Calculated properties

compound & space group & case & method & remark & result & experiment \\
\hline
PtS₄Zr & C2/m, #12 & uniaxially strained by +0.8% along [001] & rVV10 & - & lowest optical phonon frequency at Γ (imaginary shown as negative) -110.1 cm-1 & - \\
AlSn₃ & P4/mmm, #123 & - & GGA-PBEsol & - & lowest optical phonon frequency at Γ (imaginary shown as negative) 48.84 cm-1 & - \\
ordered Ga₀.₅Al₀.₅N & R-3m, #166 & - & GGA-PBEsol & - & lowest optical phonon frequency at Γ (imaginary shown as negative) 194.6 cm-1; average high-frequency dielectric constant 6.321; n_avg (long-wavelength limit, mean over directions) 2.514; signed birefringence (n_ε − n_ω) 0.012 & Ga0.5Al0.5N (alloy, P63mc): electronic permittivity 4.4 (film, in the basal plane, infrared ellipsometry) \\
GaGeO₇ScSi & P1, #1 & - & GGA-PBEsol & - & lowest optical phonon frequency at Γ (imaginary shown as negative) 124.4 cm-1; average high-frequency dielectric constant 3.738; n_avg (long-wavelength limit, mean over directions) 1.933 & - \\
ordered Ga₀.₇₅Al₀.₂₅As & I-42m, #121 & (100) biaxial strain, ε = +1% & PET-OMat-S (machine-learned potential) & - & lowest optical phonon frequency at Γ (imaginary shown as negative) 77.39 cm-1 & - \\
CsLaS₂ & R-3m, #166 & (0001) biaxial strain, ε_∥ = +3%, ε_⊥ = 0 & GGA-PBEsol & - & lowest optical phonon frequency at Γ (imaginary shown as negative) 48.92 cm-1 & - \\
cubic trilithium bismuthide & Fm-3m, #225 & - & PBE+D3(BJ) & - & lowest optical phonon frequency at Γ (imaginary shown as negative) 198.3 cm-1 & - \\
LaH2F & P6/mmm & - & DFT-LDA & doubtful & lowest optical phonon frequency at Γ (imaginary shown as negative) 46.56 cm-1 & - \\
MoNbCrN3 & Imm2 & - & SevenNet-0 (machine-learned potential) & - & lowest optical phonon frequency at Γ (imaginary shown as negative) 67.92 cm-1 & - \\
Ti3NbN4 & Pm-3m & - & vdW-DF-C09 & - & lowest optical phonon frequency at Γ (imaginary shown as negative) 203.7 cm-1 & - \\
hcp Cd & P63/mmc & - & PET-OMat-S (machine-learned potential) & doubtful: it relaxed to a cell whose proportions differ from the given one's by over 8% & lowest optical phonon frequency at Γ (imaginary shown as negative) 35.01 cm-1 & - \\
w-indium mononitride & - & at 3 gigapascals & PBE+D3 & - & lowest optical phonon frequency at Γ (imaginary shown as negative) 77.22 cm-1 & - \\
BN & P-6m2 & - & vdW-DF & - & lowest optical phonon frequency at Γ (imaginary shown as negative) 45.47 cm-1 & - \\
MgLi2 & Fd-3m & - & PET-MAD-S 1.6 (machine-learned potential) & - & lowest optical phonon frequency at Γ (imaginary shown as negative) 100.2 cm-1 & - \\
beta-trisilicon tetranitride & P6₃/m, #176 & initial structure: P63/m & GGA-PBEsol & - & lowest optical phonon frequency at Γ (imaginary shown as negative) 173.9 cm-1; average high-frequency dielectric constant 4.317 & electronic permittivity 4 \\
ZnSiN2 & P3m1 & +2.4% biaxial strain in the (0001) plane & DFT-LDA & - & lowest optical phonon frequency at Γ (imaginary shown as negative) 167.2 cm-1 & - \\
ordered ZnSe₀.₇₅Te₀.₂₅ & Cm, #8 & - & GGA-PBE & - & lowest optical phonon frequency at Γ (imaginary shown as negative) 47.96 cm-1 & - \\
Janus SnSSe & P3m1 & - & MACE-MPA-0+D3(BJ) (machine-learned potential) & - & lowest optical phonon frequency at Γ (imaginary shown as negative) 144.3 cm-1 & - \\
ordered CdS₀.₅Se₀.₅ & R3m, #160 & - & GGA-PBEsol & - & lowest optical phonon frequency at Γ (imaginary shown as negative) 37.37 cm-1 & - \\
zinc blende aluminum monophosphide & F-43m, #216 & shear strain of +3.38% between the [110] and [001] directions & DFT-LDA & - & lowest optical phonon frequency at Γ (imaginary shown as negative) 436.1 cm-1 & - \\
BaO₆SnSrTi & Pmmm, #47 & - & SevenNet-0 (machine-learned potential) & - & lowest optical phonon frequency at Γ (imaginary shown as negative) -244.9 cm-1 & - \\
HfO₅W & Cm, #8 & - & GGA-PBEsol & - & lowest optical phonon frequency at Γ (imaginary shown as negative) 57.96 cm-1 & - \\
AlCuMn₄Se₈ & F-43m, #216 & - & PET-OMat-S (machine-learned potential) & - & lowest optical phonon frequency at Γ (imaginary shown as negative) 73.28 cm-1 & - \\
Li₂Na₂OTe & R-3m, #166 & - & GGA-PBE & doubtful & lowest optical phonon frequency at Γ (imaginary shown as negative) -239.1 cm-1 & - \\